Computed values

CsN₂ (I4/mmm); revPBE; density of states within about 0.2 eV of the Fermi level: 0.873 states/eV per atom; mean Fermi velocity: 2.907 10⁵ m/s; Drude plasma energy (mean over directions): 2.968 eV; Drude plasma energy (in the basal plane): 2.525 eV; Drude plasma energy (along c): 3.697 eV; resistivity times mean free path, ρλ (mean over directions): 18.83 10⁻¹⁶ Ω m²
Na2Au (I4/mcm); PBE; density of states within about 0.2 eV of the Fermi level: 0.300 states/eV per atom
IrRhAg₂ (P3m1); r2SCAN; density of states within about 0.2 eV of the Fermi level: 0.857 states/eV per atom; mean Fermi velocity: 4.105 10⁵ m/s; shear modulus (Hill average): 66.63 GPa; Young's modulus (Hill average): 177.8 GPa; elastic constant C11: 329.9 GPa; elastic constant C12: 139.6 GPa
RuO₂ (P4₂/mnm), under uniaxial strain of +0.5% in the [001] direction; r2SCAN; density of states within about 0.2 eV of the Fermi level: 0.478 states/eV per atom; Drude plasma energy (mean over directions): 3.369 eV; Drude plasma energy (in the basal plane): 3.434 eV; Drude plasma energy (along c): 3.235 eV; resistivity times mean free path, ρλ (mean over directions): 14.78 10⁻¹⁶ Ω m²; resistivity times mean free path, ρλ (in the basal plane): 14.23 10⁻¹⁶ Ω m²; vs experimental value: unstrained RuO2 (P42/mnm): plasma energy = 5.22 eV (Drude term of Drude-Lorentz fit, bulk), plasma energy = 3.16 eV (in the basal plane, reflectivity)
AlCu (P6₃/mmc); PBE+SOC; density of states within about 0.2 eV of the Fermi level: 0.261 states/eV per atom; mean Fermi velocity: 7.673 10⁵ m/s
HfZr₂N₃ (I4/mmm); r2SCAN; density of states within about 0.2 eV of the Fermi level: 0.296 states/eV per atom
AlB2-type TaB₂; WC; density of states within about 0.2 eV of the Fermi level: 0.337 states/eV per atom; mean Fermi velocity: 8.763 10⁵ m/s
NbTa₃ (P4/mmm); r2SCAN; density of states within about 0.2 eV of the Fermi level: 1.350 states/eV per atom; mean Fermi velocity: 5.282 10⁵ m/s; shear modulus (Hill average): 58.28 GPa; Young's modulus (Hill average): 159.0 GPa; elastic constant C11: 276.7 GPa; elastic constant C12: 150.4 GPa
Ti₂CAs (R3̄m); PBEsol; density of states within about 0.2 eV of the Fermi level: 0.773 states/eV per atom; mean Fermi velocity: 2.984 10⁵ m/s; shear modulus (Hill average): 44.72 GPa; Young's modulus (Hill average): 123.5 GPa; elastic constant C11: 219.1 GPa; elastic constant C12: 176.0 GPa
NiAgCu₂ (I4/mmm); revPBE (remark: doubtful); density of states within about 0.2 eV of the Fermi level: 0.438 states/eV per atom
RuCu₂Al (P3̄m1), at the lattice parameters of AgCu₂Al; WC; density of states within about 0.2 eV of the Fermi level: 0.898 states/eV per atom
Ni₂C (I4/mcm), at the lattice parameters of Ni₂B; PBE; density of states within about 0.2 eV of the Fermi level: 0.557 states/eV per atom
TiN; vdW-DF-C09; density of states within about 0.2 eV of the Fermi level: 0.407 states/eV per atom; mean Fermi velocity: 7.281 10⁵ m/s
D022 VAl₃ (I4/mmm); PBE (remark: doubtful); density of states within about 0.2 eV of the Fermi level: 0.208 states/eV per atom
Be (P6₃/mmc); LDA (remark: doubtful); density of states within about 0.2 eV of the Fermi level: 0.059 states/eV per atom
V3Co (Pm-3n); r2SCAN; density of states within about 0.2 eV of the Fermi level: 0.651 states/eV per atom